DFT results

At the r2SCAN level, ZnIn4Se5 [No. 164] shows an atomic volume of 29.5 Å³/atom.

According to r2SCAN, delafossite AgRhO2 [No. 166] has a density ρ of 7.90 g cm⁻³ and a cohesive energy (E_coh) of 4.20 eV atom⁻¹.

At the r2SCAN+U with independent particles and r2SCAN+U's gap, where absorption reaches 1 per μm level, SrLaTaVO6 [No. 7] (remark: by direct transitions alone, 0.31 eV above the indirect gap) shows an optical absorption edge taken at α = 1 μm⁻¹ of 1.77 eV.

At the SCAN level, IrMo2O6 [No. 136] (remark: the magnetic order is undecided) shows a magnetization M of 0.11 μ_B/atom.

At the Meep, on r2SCAN level, W2MoReC4 [No. 38] shows a 365 nm extinction ratio as a wire-grid polarizer of 65.4 dB and a 365 nm transmittance as a wire-grid polarizer of 58 %.

At the GW (G₀W₀@r2SCAN) level, CaSi(BO3)2 [No. 148] shows a calculated energy gap of 9.44 eV.

At the GW (G₀W₀@r2SCAN) level, CsMg6Al5Te14 [No. 1] shows a calculated energy gap of 3.62 eV.

According to HSE06+D3, SrBi2Te4 [No. 166] has an atomic volume of 34.0 Å³/atom.

At the r2SCAN level, Zn4CoS5 [I-4] shows a formation energy from the elements of -0.87 eV atom⁻¹.

At the DD-r2SCANH with spin-orbit coupling level, GeSi4Se6 [No. 216] shows a DD-r2SCANH minimum direct gap minus fundamental gap of 0.00 eV.

According to r2SCAN+rVV10, CuPtO2(010) [No. 53] has an E_surf of 1.71 J m⁻².

At the r2SCAN level, FeAl2Si [No. 136] shows a density ρ of 3.87 g cm⁻³, an E_compound − E_competing phases of 84 meV atom⁻¹, a cohesive energy (E_coh) of 4.28 eV atom⁻¹ and an electronic density of states at the Fermi level N(E_F) of 0.27 per eV per atom.

According to r2SCAN+rVV10, Th3Pd5-type Er3Si5 has an atomic volume of 18.7 Å³/atom.

At the r2SCAN level, ReRuOsB6(10-12) [No. 164] shows an E_surf of 2.99 J m⁻².

At the r2SCAN level, ordered HgAs1.5P0.5 [No. 4] (temperature: 600, carriers: holes, doping: 19) shows a p-type power factor anisotropy at 600 K (AMSET, best-axis peak over worst-axis value at the same doping) of 2.0, a DP constant for holes of 1.8 eV, an electronic relative permittivity ε_el provided to AMSET of 13.9, a low-frequency dielectric constant used as input to AMSET of 19.3, an effective polar optical phonon energy of 9 meV and a longitudinal modulus M passed to AMSET of 78 GPa.

According to r2SCAN, LiBO2 (lithium metaborate) [No. 12] has a calculated energy gap of 5.82 eV. Measurements on LiBO2 (P21/c) find an optical gap of 7.56 eV (vacuum-UV transmission cutoff).